Calculated properties

Crystal; Symmetry; Case; Functional; Remark; Result; experiment
CsRb2PO4; I-42m; -; vdW-DF-cx; -; volume per atom 20.2 Å3/atom; -
CaFeOTe; P21/m; -2% biaxial strain in the (001) plane; PET-OMat-S (machine-learned potential); -; volume per atom 20.5 Å3/atom; -
Ru3Ir2Co2; R-3m; -; r2SCAN meta-GGA; -; volume per atom 13.1 Å3/atom; -
CoSnNi6; P4/mmm; -; PBEsol+DMFT; -; "highest long-lived on-site d-electron moment in the paramagnetic (PM) phase 1.498 μ_B; maximum instantaneous local moment of a d shell 1.831 μ_B"; -
Mg2Sc2Pd3Pt9; Fmm2; -; PET-OMAD-S (machine-learned potential); -; bulk modulus K 198 GPa; -
TiAu6Pb; C2/m; -; PET-OMAD-S (machine-learned potential); without LO-TO splitting; ω_max(Γ) 200 cm⁻¹; -
PdIn2Br4Cl2; I4/mmm; -1% uniaxial strain along [001]; PBEsol+DMFT; -; "highest long-lived on-site d-electron moment in the paramagnetic (PM) phase 0.024 μ_B; maximum instantaneous local moment of a d shell 1.022 μ_B; effective mass enhancement 1.020"; -
cubic GaN; -; -1.6% uniaxial strain along [110]; DFT-LDA; -; calculated electronic band gap 1.68 eV; unstrained GaN (zincblende, F-43m): band gap = 3.3 eV (0 K)
HgMnTe2; P3m1; -; PBEsol+SOC; not the ground state; net magnetization 1.23 μB per atom; -
Na2TlPS4; I-42m; -; HSE06 hybrid DFT; doubtful; hole conductivity effective mass (directional harmonic mean) 0.731 m_0; -
CdPbTeO6; P312; -; PET-OMat-S (machine-learned potential); without LO-TO splitting; ω_max(Γ) 583 cm⁻¹; -
PdAu2Sn4; R-3m; on the lattice of PdAu2In4; HSE06 hybrid DFT; -; calculated electronic band gap 0.00 eV; -
CI3F3Si; C2/m; -; HSE06+D3; -; "shortest bond length from I to its first coordination sphere 2.408 Å; longest I bond length in the first coordination shell 2.412 Å"; -
CH3N3O2Se; P-1; -; rVV10; -; lowest zone-centre optic mode frequency (negative when imaginary) 51.22 cm⁻¹; -
MoRh8; I4/mmm; -; AM05; -; electronic density of states near the Fermi level (within about 0.2 eV) 1.016 states/eV per atom; -
Zn8Ag; I4/mmm; -; r2SCAN meta-GGA; -; volume per atom 14.6 Å3/atom; -
TaW6Co; P4/mmm; -; SevenNet-0 (machine-learned potential); without LO-TO splitting; ω_max(Γ) 164 cm⁻¹; -
CuCNS; P63mc; -1.5% uniaxial strain along [11-20]; GGA-PBEsol; -; average electron effective mass 0.77 m_0; -
La5SeP4; R-3m; -; HSE06 hybrid DFT; -; calculated electronic band gap 0.00 eV; -
ScPbIO6; P312; -; MS-B86bl; -; enthalpy of formation -1.35 eV/atom; -
GeBiSbTe4; -; nanosheet, +2.4% biaxial strain in its plane; GW (G₀W₀@PBE); -; calculated electronic band gap 0.54 eV; -
K2TaAlO6; P4/mmm; P4/mmm order with 67% unlike pairs; r2SCAN meta-GGA; -; "calculated density 5.302 g cm⁻³; avg. NN distance rNN 2.094 Å"; -
Cu3AgPb2Te6; P1; +1.5% uniaxial strain along [001]; SevenNet-0 (machine-learned potential); -; volume per atom 32.2 Å3/atom; -
La4Ti3O12; R-3; +0.8% biaxial strain in the (0001) plane; r2SCAN meta-GGA; -; calculated electronic band gap 3.35 eV; unstrained La4Ti3O12 (R-3): band gap = 3.95 eV (powder, diffuse reflectance onset)